Calculated properties

In3Ga3N4As2 [P3m1, No. 156] | PBE | V/N: 18 Å^3/atom
Fe2Co7Ni [P3m1] | SevenNet-l3i5 (machine-learned potential) | min. optical phonon freq. at Γ (imag. as negative): 53.26 cm⁻¹
BaPtSn [P-6m2] | LAK | DOS within ~0.2 eV of E_F: 0.773 states/eV per atom | average Fermi velocity: 4.504 10⁵ m/s
AlAs, ε_biax = -1.5% in the (001) plane | GFN1-xTB (tight binding) | V/N: 21 Å^3/atom [experiment: unstrained AlAs (F-43m): volume = 22.67 Å³/atom (diffraction)]
Cu4CrMn3O8 [R-3m, No. 166] | r2SCAN | largest on-site spin moment: 3.960 μ_B
Pd6GeSi2 [P-6, No. 174], ε_biax = +3% in the (0001) plane | PBEsol | energy relative to the unstrained structure: 8.568 meV per atom | average in-plane stress (σ_xx + σ_yy)/2 (tensile > 0): 2.985 GPa
CdTaVO6 [P-1, No. 2] | LDA | enthalpy of formation: -2.6 eV atom⁻¹
NbW3S7Se [P3m1], -1% uniaxial strain along [1-100] | GFN1-xTB (tight binding) | DOS within ~0.4 eV of E_F: 0.267 states/eV per atom | energy relative to the unstrained structure: 0.893 meV per atom | uniaxial stress σ (positive in tension): -1.749 GPa
MnCoGeSi [P21], +1% biaxial strain in the (001) plane | PBEsol | cell parameter a: 4.583 angstrom | cell parameter along the b axis: 4.555 angstrom | cell length c: 4.513 angstrom | ρ_calc: 7.566 g/cm^3 | avg. NN distance r_NN: 2.331 angstrom | d_min(Mn–first shell): 2.323 angstrom
GaAlPSb [P3m1, No. 156] | WC | V/N: 25 Å^3/atom
GeSi2N4 [Cc, No. 9], (001) plane strained biaxially by -2.25%, remaining dimensions unchanged | PBEsol | energy relative to the unstrained structure: 19.99 meV per atom | average in-plane stress (σ_xx + σ_yy)/2 (tensile > 0): -14.32 GPa
CO2 [C2221] | PBE+D3(BJ) | calculated band gap E_g: 6.9 eV